DFT results

According to DFT-r2SCAN, orthorhombic AlB₂Fe₂ [Pbam, #55] has a net magnetic moment μ of 0.6 Bohr magnetons per atom. Experimentally, FeAl0.5B (alloy, Cmmm) has a saturation moment per atom of 0.476 μB (2 K, SQUID saturation magnetization).

At the DFT-r2SCAN level, rhombohedral Cu₂MnSe₈Ti₃ [R3̄m, #166] shows a crystallographic density D_x of 5.44 g/cm3, an energy relative to competing phases of 10 meV per atom, an E_coh of 4.24 eV per atom and a total density of states (TDOS) at E_F of 0.28 per eV per atom.

At the G₀W₀@r²SCAN level, orthorhombic AlCl₄IK₂ [Pbcm, #57] shows a theoretical E_g (G0W0) of 6.11 eV.

At the r²SCAN+rVV10, against HSE06's band edges level, N on O's site in Sn2WO5 [C2/m] shows an E_C − E_D of 2.17 eV, an acceptor transition level relative to the valence band maximum of 0.84 eV and a depth of the deepest N level of 0.84 eV.

At the DFT-r2SCAN level, the (100) face of tetragonal O₄RhTa [I4₁md, #109] shows an ionization potential (IP) of 6.4 eV.

At the HSE06+D3 level, orthorhombic RhS₃Sb [Pnma, #62] shows a net magnetic moment μ of 0.0 Bohr magnetons per atom.

According to r²SCAN+rVV10, tetragonal AlCuP₄ [P4₂/n, #86] has a heat of formation of -0.1 eV per atom.

At the DFT-r2SCAN level, Nb in dilute solid solution in monoclinic Ge₁₆Hf₁₅Nb [Cm, #8] shows a dopant solution energy of -0.47 eV, an enthalpy of solution of the dopant at saturation of 0.89 eV, a solute misfit volume ΔV of -3.2 Å³ and a binding energy of the impurity-vacancy pair of 0.23 eV.